Calculated properties

With r2SCAN, we obtain for Mg2Ge2P3As (Pm) (P1 order with 58% unlike pairs) an energy relative to the C2 ordering of 80.37 meV atom⁻¹. With MACE-MPA-0 (machine-learned potential), we obtain for Ir3AgCu2Al2 (Pmmm) a bulk elastic modulus of 204 GPa. Calculations on SrPtSbAs (P-1) with r2SCAN (remark: doubtful: it includes the strain energy of another functional's geometry) yield an energy relative to the Amm2 ordering of -10.09 meV atom⁻¹. Calculations on TaVSi3C5 (Cm) with SevenNet-l3i5 (machine-learned potential) yield a wavenumber of the lowest-lying optical phonon at the Brillouin zone centre (negative if imaginary) of 99.27 cm-1. With HSE06, we obtain for Na2PtC6N6 (P-31m) a lattice parameter along the a axis of 6.691 Å, a cell length c of 6.728 Å, a density ρ of 2.528 g/cm3, an average nearest-neighbor distance ⟨d_NN⟩ of 1.398 Å, a shortest center-to-vertex distance in the C coordination polyhedron of 1.155 Å and a longest C bond length in the first coordination shell of 1.155 Å. Calculations on KAg3HgC6N6 (P312) with DSH yield a computed band gap E_g of 5.8 eV. Calculations on La2AgPtGa4Al8 (I4/mmm) with PBEsol yield a formation energy from the elements of -0.5 eV/atom. Calculations on MoIrCo6 (P4/mmm) with SOGGA yield a computed band gap E_g of 0.0 eV. With PBEsol, we obtain for RbTiBr3 (P6_3/mmc) (-1.6% biaxial strain in the (11-20) plane) (remark: doubtful) an electron spin polarization in an energy window around E_F of 73.36 %. In experiments on SiO2 (P41212), the volume is 14.27 Å³/atom (diffraction). With PBEsol, we obtain for low cristobalite (SiO2) a cell volume per atom of 15 Å^3/atom. Calculations on AsSI (P-1) with DD-r²SCANH yield a computed band gap E_g of 2.1 eV. With r2SCAN, we obtain for HfV4Mo (Cmmm) a density ρ of 8.787 g/cm3, an average nearest-neighbor distance ⟨d_NN⟩ of 2.550 Å, a lattice parameter along the a axis of 4.445 Å, a cell parameter along the b axis of 13.05 Å, a cell length c of 3.115 Å and an average Hf-site bond length (14 nearest neighbors) of 2.932 Å. With HSE06, we obtain for Li2Ta2Se3S (P3m1) a computed band gap E_g of 1.1 eV. Calculations on CCl3F (Pnma) with PET-MAD-S 1.6+D3(BJ) (machine-learned potential) yield a formation energy from the elements of -0.7 eV/atom. Calculations on InGa4AsPSb3 (P1) with WC yield a computed band gap E_g of 0.0 eV. Calculations on AgCuBr6 (P312) with r2SCAN yield a density ρ of 5.286 g/cm3, an average nearest-neighbor distance ⟨d_NN⟩ of 2.523 Å, a lattice parameter along the a axis of 6.246 Å, a cell length c of 6.051 Å and an average Br-site bond length (2 nearest neighbors) of 2.590 Å.